Calculated properties

crystal & space group & system & experimental value & theory & result \\
\hline
AlPt2Cu5 & C2/m & - & - & EAM (force field) & lowest optical phonon frequency at Γ (imaginary shown as negative) 66.68 1/cm \\
Ba5Bi2OSe & P4/mmm & - & - & SevenNet-0+D3(BJ) (machine-learned potential) & bulk modulus 31 GPa \\
magnesium zirconium sulfide MgZrS$_{2}$ & P6$_{3}$/mmc & - & - & vdW-DF2 & mean atomic volume 19.2 Å³/atom \\
TaCo2 & Fd-3m & at 3 GPa & TaCo2 (Fd-3m) at ambient pressure: volume 12.59 Å³/atom (diffraction) & DFT (PBEsol) & mean atomic volume 12.1 Å³/atom \\